DFT results

We ran GGA-PBE on Au2CuSn3 [P-3m1] (+1.5% uniaxial strain along [0001]) and found that its theoretical band gap is 0.00 eV.
In the lab, CaMnBi2 (P4/nmm) shows a band gap of 0 eV (a metal, no gap). When intermetallic CaMnBi2 [No. 129] is calculated with GGA-PBE (remark: not the ground state), the theoretical band gap is 0.00 eV.
We ran optB88-vdW on Zr2FeAu3 [R-3m] (remark: doubtful) and found that its theoretical band gap is 0.00 eV.
We ran GW (G0W0 from PBE) on WSeTe [No. 186] (uniaxial [11-20] strain of -1%) and found that its theoretical band gap is 0.98 eV.
When intermetallic Li2Ga [No. 194] is calculated with revPBE, the theoretical band gap is 0.00 eV.
We ran HSE06 hybrid DFT on indium aluminum nitride (In7AlN8) [No. 111] and found that its theoretical band gap is 0.96 eV.
We ran GGA-PBEsol on LuTaO4 (lutetium orthotantalate) [No. 115] and found that its theoretical band gap is 2.16 eV.
We ran revPBE on HfRuTiN3 [Imm2] and found that its theoretical band gap is 0.00 eV.
When hafnium tantalum palladium silicide (HfTaPd2Si4) [No. 6] (under biaxial strain of +1% in the (100) plane) is calculated with GGA-PBE, the theoretical band gap is 0.00 eV.
When CoNiGe2 [Pmc21] (-1% biaxial strain in the (100) plane) is calculated with r2SCAN meta-GGA, the theoretical band gap is 0.00 eV.
When anti-Ruddlesden–Popper Ca4As2O [I4/mmm] (-1% uniaxial strain along [001]) is calculated with HSE06@PBE, the theoretical band gap is 2.02 eV.
When silver lanthanum iodide (AgLaI4) [No. 26] (keeping the NaLaI4 lattice) is calculated with HSE06@PBE, the theoretical band gap is 2.86 eV.
When Pb7S5Te2 [C2/m] (-1.5% uniaxial strain along [010]) is calculated with GGA-PBEsol (remark: doubtful: the gap is so narrow that the bands may be crossed or inverted), the theoretical band gap is 0.12 eV.
When zirconium titanium chromium nitride (ZrTi3CrN5) [No. 107] is calculated with HSE06 hybrid DFT, the theoretical band gap is 0.00 eV.
When unstrained SnSb (alloy, R-3m) is measured, the band gap is 0 eV (metallic, no gap). We ran GGA-PBE on SnSb [P4/mmm] (-0.75% uniaxial strain along [110]) and found that its theoretical band gap is 0.00 eV.
Measurements on unstrained Zr2Ni (I4/mcm) find a band gap of 0 eV (a metal, no gap). We ran DFT-LDA on intermetallic Zr2Ni [No. 140] (under biaxial strain of +1.2% in the (001) plane) and found that its theoretical band gap is 0.00 eV.
Experimentally, unstrained NiS (hexagonal NiAs-type, low-temperature phase, P63/mmc) has a band gap of 0.15 eV (single crystal, optical reflectivity). When alpha-nickel monosulfide [No. 194] (under biaxial strain of +1.2% in the (0001) plane) is calculated with AM05, the theoretical band gap is 0.00 eV.
We ran r2SCAN+rVV10 on Ga3Al4P2As5 [No. 8] (under biaxial strain of -1% in the (010) plane) and found that its theoretical band gap is 1.61 eV.
When Cd6S2Se3Te [P31m] (+2.4% uniaxial strain along [0001]) is calculated with TASK, the theoretical band gap is 2.15 eV.
When LiGeTaO5 [No. 15] (+2.4% uniaxial deformation along [010], cell otherwise fixed) is calculated with HSE06@PBE, the theoretical band gap is 5.73 eV.
When Hf2Zr2C3As [No. 166] is calculated with GGA-PBEsol, the theoretical band gap is 0.00 eV.
When AlTaO4 (aluminium tantalate) [No. 1] is calculated with HSE06 hybrid DFT, the theoretical band gap is 5.18 eV.
As measured, Si (Fd-3m) has a band gap of 1.1 eV (crystalline). When diamond cubic Si [Fd-3m] is calculated with B3PW91, the theoretical band gap is 1.72 eV.
When yttrium gallium aluminum nitride (YGa2AlN4) [No. 6] (under biaxial strain of -2.4% in the (001) plane, other dimensions fixed) is calculated with HSE06@PBE, the theoretical band gap is 3.16 eV.